Calculated properties

MGGAC predicts that trigonal RaCd2As2 (space group P-3m1, no. 164) has a mean electron effective mass of 0.10 m_e.

PET-OMat-S (machine-learned potential) predicts that orthorhombic HfSe2 (hafnium(IV) selenide) (space group Fddd, no. 70) has a formation energy of -1.29 eV/atom.

GGA-PBEsol predicts that rhombohedral CsCl3 (space group R-3m, no. 166) (remark: without LO-TO splitting) has a highest zone-center phonon frequency of 273 cm-1.

GGA-PBEsol gives rhombohedral RbLaIn2Cl6 (space group R3, no. 146) a volume of 35.1 Å³/atom.

GGA-PBEsol gives Cu2STe (space group I-42d) a volume of 20.2 Å³/atom.

BEEF-vdW predicts that cubic Rb2PbZnF6 (space group Fm-3m, no. 225) has a hole mass (harmonic mean over directions) of 0.980 m_e.

r²SCAN gives orthorhombic HfGeO4 (hafnium germanate) (space group Pmmm, no. 47) a volume of 11.1 Å³/atom. Experiment gives HfGeO4 (I41/a) a volume of 10.34 Å³/atom (diffraction).

GGA-PBEsol gives CaSbO2Cl (space group P21/m) (remark: without LO-TO splitting) a highest zone-center phonon frequency of 628 cm-1.

revPBE0 gives monoclinic SnPb4SeTe4 (space group C2/m, no. 12) a volume of 33.7 Å³/atom.

GGA-PBEsol predicts that SrNbNO2 (space group P4mm) (remark: without LO-TO splitting) has a highest zone-center phonon frequency of 778 cm-1.

GFN1-xTB (tight binding) predicts that 3R-tungsten(IV) sulfide (at 3 GPa) has a volume of 16.2 Å³/atom. In the lab, WS2 (R3m) at ambient pressure shows a volume of 17.74 Å³/atom (diffraction).

GGA-PBEsol gives hexagonal Zr3PdAl3Si2 (space group P-62m, no. 189) a lowest optical phonon at the zone centre (negative if imaginary) of 108.1 cm⁻¹, a resistivity from phonons at 300 K (in the basal plane) of 110.0 μΩ cm, a resistivity from phonons at 300 K (along c) of 134.5 μΩ cm, an electron-phonon coupling constant λ of 0.871 and an electrons' mean free path at 300 K of 2.157 nm.

mBEEF gives rhombohedral Ba3Lu4O9 (space group R3, no. 146) a volume of 16.3 Å³/atom. In experiments on it, the volume is 16.24 Å³/atom (diffraction).

r2SCAN+SOC predicts that tetragonal TaRu5Si4 (space group P4/mmm, no. 123) (at 2 GPa) has a density of states within about 0.2 eV of the Fermi level of 0.344 states/eV per atom.

GGA-PBEsol gives Li2PdF3Br (space group Amm2) a theoretical band gap of 0.00 eV.

Hartree-Fock predicts that ZnSnSb2 (space group I-42d) (remark: doubtful) has a theoretical smallest direct gap of 5.676 eV. In experiments on it, the band gap is 0.4 eV (chalcopyrite).

mBEEF gives cubic MgAl3 (space group Pm-3m, no. 221) (remark: doubtful) a mean Fermi velocity of 12.91 10⁵ m/s.

vdW-DF-cx gives orthorhombic Ca2Au3Si (space group Pmm2, no. 25) a density of states within about 0.2 eV of the Fermi level of 0.378 states/eV per atom.

LDA gives SrO2 (space group Cmcm) a formation energy of -2.23 eV/atom. Experimentally, SrO2 (I4/mmm) has a formation enthalpy of -633.4 kJ/mol (298 K).

GGA-PBEsol gives AgGeSiAs3 (space group P1) a density of states within about 0.4 eV of the Fermi level of 0.182 states/eV per atom and a highest zone-centre vibration of the computed cell of 382.8 cm⁻¹.

LDA gives tetragonal SbAlO2S (space group P4mm, no. 99) a lowest optical phonon at the zone centre (negative if imaginary) of 74.53 cm⁻¹.

r2SCAN+SOC predicts that tetragonal InGaSbAs (space group P4/nmm, no. 129) has a volume of 23.9 Å³/atom.

HLE17 gives orthorhombic MgGePN (space group I212121, no. 24) a hole mass (harmonic mean over directions) of 0.525 m_e.

GAM gives trigonal Be2CdZnS4 (space group P3m1, no. 156) a lowest optical phonon at the zone centre (negative if imaginary) of 48.07 cm⁻¹, a mean electronic relative permittivity of 5.124, a long-wavelength refractive index (mean over directions) of 2.264 and a birefringence (extraordinary less ordinary index) of 0.100.

PBEsol+DMFT gives tetragonal MgVGe (space group P4/nmm, no. 129) (at 4 GPa) a largest lasting moment of a d shell in the paramagnet of 0.257 μB, a largest instantaneous moment of a d shell of 1.906 μB and a mass enhancement of the quasiparticles of 1.324.

optB88-vdW predicts that BaSrCuGe (space group R3m) has a theoretical band gap of 0.00 eV.

PET-OMat-S+D3(BJ) (machine-learned potential) gives monoclinic Cs3KLi2P2 (space group Pm, no. 6) a bulk modulus of 16 GPa.

r²SCAN gives tetragonal Li2TlNO4 (space group I-42m, no. 121) a density of 5.371 g/cm³, a mean distance to the nearest neighbour of 1.735 Å, a lattice constant a of 5.148 Å, a lattice constant c of 6.911 Å and a mean distance from the N site to its 4 nearest neighbours of 1.385 Å.

SCAN+rVV10 gives trigonal Ga3BN3As (space group P3m1, no. 156) a volume of 12.0 Å³/atom.

GGA-PBEsol predicts that monoclinic La4Hf3ZrGe4 (space group C2/m, no. 12) has a volume of 24.2 Å³/atom.

r²SCAN predicts that Ta3In (space group P4/mmm) (+2.4% biaxial strain in the (100) plane) (remark: without LO-TO splitting) has a highest zone-center phonon frequency of 177 cm-1.

HSE gives rhombohedral MgBiO3 (space group R-3, no. 148) ((10-10) biaxial strain, ε = +1%) (remark: without LO-TO splitting) a highest zone-center phonon frequency of 610 cm-1.